Simulation summary

ordered InAs0.5Sb0.5 (space group P3m1) | PBEsol | lattice constant a 4.450 Å | lattice constant c 7.324 Å
SbAsO4 (space group P2_1/m) | PBE+D3(BJ) | lattice constant a 4.751 Å | cell length b 7.061 Å | lattice constant c 5.366 Å | calculated density 4.830 g/cc | mean nearest-neighbor separation 1.771 Å | conventional unit-cell parameter β 95.20 degrees [lab value: a = 4.794, b = 6.925, c = 5.307 Å (on the paper's own axes)]
HfSSe (space group P-3m1) | PBE+D3(BJ) | lattice constant a 3.657 Å | lattice constant c 23.69 Å | calculated density 7.009 g/cc | mean nearest-neighbor separation 2.579 Å | average interlayer spacing 5.922 Å
Rh2Cu3Al5 (space group Cm) | PBE | lattice constant a 12.32 Å | cell length b 4.076 Å | lattice constant c 6.819 Å | calculated density 6.082 g/cc | mean nearest-neighbor separation 2.496 Å | conventional unit-cell parameter β 122.1 degrees
Au | PBE | lattice constant a 4.153 Å | calculated density 18.26 g/cc | mean nearest-neighbor separation 2.937 Å | mean Au–neighbor distance (12 nearest neighbors) 2.937 Å [lab value: a = 4.079 Å (298 K), density 19.32 g/cm³ (ccp, 293 K)]
W2MoNbS8 (space group P-6m2), Fe_W, 1 in 6 | PBE+D3(BJ) | lattice constant a 3.185 Å | lattice constant c 23.85 Å | mean distance between the dopant and its 6 nearest neighbours 2.323 Å | volume change per atom -0.947 %
AlCu (space group P-6m2), Ge_Al, 1 in 18 | PBE | lattice constant a 2.791 Å | lattice constant c 4.101 Å | mean distance between the dopant and its 12 nearest neighbours 2.728 Å | volume change per atom 0.615 %
ScInSi2O7 (space group C2) | r²SCAN | lattice constant a 6.592 Å | cell length b 8.572 Å | lattice constant c 4.698 Å